{"formula": "MoAg2", "sg": "R-3m", "xc": "DFT-HSE06", "average volume per atom [Å³/atom]": 17}
{"formula": "CsCaCO3F", "sg": "P-6m2", "xc": "DFT-PBEsol", "remark": "doubtful", "orientationally averaged effective hole mass (harmonic average) [m_e]": 1.615}
{"formula": "trimolybdenum phosphide (Mo3P)", "sg": "Pm-3n", "xc": "PET-MAD-S 1.6 (machine-learned potential)", "isotropic aggregate V_P [km/s]": 6.121, "isotropic aggregate V_S [km/s]": 3.098, "elastic-constant Debye temperature T_D [K]": 426.3}
{"formula": "NaAgMgSiTe4", "sg": "I-4", "xc": "PET-OMat-S (machine-learned potential)", "G_H [GPa]": 7.71, "VRH Young's modulus [GPa]": 21.26, "elastic stiffness coefficient c11 [GPa]": 43.33, "elastic stiffness coefficient c12 [GPa]": 27.23, "elastic stiffness coefficient c13 [GPa]": 26.43, "elastic stiffness coefficient c33 [GPa]": 28.36}
{"formula": "AlIn3SnO8", "sg": "Cm", "xc": "DFT-PBEsol", "mean electronic dielectric constant ε_∞": 4.144, "direction-averaged n(0)": 2.036}
{"formula": "Cs2PdF3Cl", "sg": "Amm2", "xc": "DFT-r2SCAN", "frequency of the lowest Γ-point optical mode (negative values denote imaginary frequencies) [1/cm]": 54.37}
{"formula": "Na2MgZnSTe2", "sg": "Cm", "xc": "DFT-PBEsol", "remark": "without LO-TO splitting", "ω_max(Γ) [1/cm]": 374}
{"formula": "Al2Se2S", "sg": "Cm", "case": "on the lattice of Ga2Se2S", "xc": "HSE06+D3(BJ)", "calculated minimum direct energy gap [eV]": 3.167}
{"formula": "VMoPt4", "sg": "Pmmm", "xc": "PET-MAD-S 1.6 (machine-learned potential)", "ΔH_f [eV per atom]": -0.5}
{"formula": "MgAuAgIn", "sg": "F-43m", "xc": "DFT (LDA)", "density of states N(E) averaged over approximately E_F ± 0.2 eV [states/eV per atom]": 0.241, "average Fermi velocity [10⁵ m/s]": 12.81}
{"formula": "MoCuNi2", "sg": "I4/mmm", "case": "cell parameters taken from MoPtNi2", "xc": "DFT-PBEsol", "ρ_0λ within the basal plane [10⁻¹⁶ Ω m²]": 9.029, "ρ_0 × λ (∥ c) [10⁻¹⁶ Ω m²]": 13.97}
{"formula": "trilithium tantalate (Li3TaO4)", "sg": "C2/m", "xc": "DFT-PBEsol", "calculated minimum direct energy gap [eV]": 2.629, "lab value": "Li3TaO4 (alloy, Fm-3m): smallest direct gap 4.95 eV (diffuse reflectance)"}
{"formula": "ScInAl2N4", "sg": "P-4m2", "case": "biaxial ε_∥ = +2.4%, (100) plane", "xc": "rSCAN", "average volume per atom [Å³/atom]": 13}
{"formula": "Zr3PbO8", "sg": "C222", "xc": "DFT-PBEsol", "remark": "doubtful", "orientationally averaged effective hole mass (harmonic average) [m_e]": 3.152}
{"formula": "SrPtGa2", "sg": "R-3m", "xc": "DFT-r2SCAN", "average volume per atom [Å³/atom]": 22}
{"formula": "HfTiZnGa", "sg": "I-4m2", "xc": "PET-MAD-S 1.6 (machine-learned potential)", "ΔH_f [eV per atom]": -0.4}